DFT results

PBE run on SrPbNi4O6 in Cmmm finished: volume = 14 Å^3/atom
rigid-ion Morse (force field) run on BaSrZrSnO6 in F-43m, -1.5% [001] uniaxial strain finished: volume = 14 Å^3/atom
LDA run on BaNa2S2 in P-3m1 finished: volume = 26 Å^3/atom
PET-MAD-S 1.6 (machine-learned potential) run on ordered Sr0.5Ca0.5Mo0.5W0.5O4 in I-4, under biaxial strain of +1% in the (001) plane finished: volume = 14 Å^3/atom
PBE+D3(BJ) run on ordered Mg0.5Cd0.5S in R-3m, pressure: 12 GPa finished: volume = 17 Å^3/atom
r2SCAN run on Ga2Al3P5 in C2 finished: volume = 20 Å^3/atom
PBE run on Mn2AlP2 in Cmmm finished: volume = 16 Å^3/atom
PBE+D3(BJ) run on WReS2Se2 in P3m1 finished: volume = 18 Å^3/atom
r2SCAN run on α-MgSO4, under biaxial strain of -0.5% in the (001) plane finished: volume = 11 Å^3/atom [expt.: unstrained MgSO4 (Cmcm): volume = 10.96 Å³/atom (4 K, diffraction)]
Stillinger-Weber (force field) run on Zn3SSeTe in P3m1, -3% biaxial strain in the (11-20) plane finished: volume = 23 Å^3/atom
PBE+D3(BJ) run on Ta2SnS6 in C2/m finished: volume = 20 Å^3/atom
SevenNet-l3i5 (machine-learned potential) run on HfPdNi2Ge2 in P4mm finished: volume = 15 Å^3/atom
PBEsol run on Hf2Si3C5 in P3m1, under biaxial strain of +2% in the (11-20) plane finished: volume = 13 Å^3/atom
rigid-ion Morse (force field) run on Ba3ZrTi2O9 in P4mm, at 5 GPa finished: volume = 13 Å^3/atom
PBEsol run on TaWCu6 in P-6m2 finished: volume = 13 Å^3/atom
PBE run on ordered Ba0.5Sr0.5HfO3 in P4/mmm, -1% [110] uniaxial strain (remark: doubtful: the cells may differ in a second way, such as a distortion that only some of them made, so their differences needn't come from the stated change) finished: volume = 15 Å^3/atom
PET-OMat-S (machine-learned potential) run on TiMoN2 in P-6, +1% [11-20] uniaxial strain finished: volume = 11 Å^3/atom
MACE-MPA-0 (machine-learned potential) run on PbSi11 in P3m1 finished: volume = 22 Å^3/atom
PBE run on YInN2 in C2/m finished: volume = 14 Å^3/atom
EAM (force field) run on TiW2Ta2 in Cm, -3.6% [001] uniaxial strain finished: volume = 17 Å^3/atom
PBE run on ordered Ga1.5In0.5O3 in Cm finished: volume = 12 Å^3/atom
PBE run on Sr4AgCuO8 in C2/m finished: volume = 14 Å^3/atom
LDA run on CuAu-ordered Ga0.5Al0.5As in P-4m2 finished: volume = 22 Å^3/atom
AM05 run on W2Si in Ibam finished: volume = 14 Å^3/atom
PBE run on PbSnS2 in R-3m finished: volume = 26 Å^3/atom
PBE+U run on Gd5Cd2Sb6 in Pbam finished: volume = 29 Å^3/atom
rev-vdW-DF2 run on AlBN2 in Amm2 finished: volume = 11 Å^3/atom
r2SCAN run on ordered MgS0.5Se0.5 in R3m finished: volume = 24 Å^3/atom
optB88-vdW run on alpha-SnO, under biaxial strain of +2.4% in the (001) plane finished: volume = 20 Å^3/atom [expt.: unstrained SnO (P4/nmm): volume = 18.13 Å³/atom (296 K, diffraction)]
LAK run on sudburyite (PdSb), relaxed from P63/mmc finished: volume = 22 Å^3/atom [expt.: volume = 20.10 Å³/atom (diffraction)]
MACE-MPA-0 (machine-learned potential) run on PtCoNiSi6 in I4mm, pressure: 6 GPa finished: volume = 14 Å^3/atom
PBE run on cubic perovskite PbSnO3 finished: volume = 14 Å^3/atom [expt.: PbSnO3 (Fd-3m): volume = 15.39 Å³/atom (diffraction)]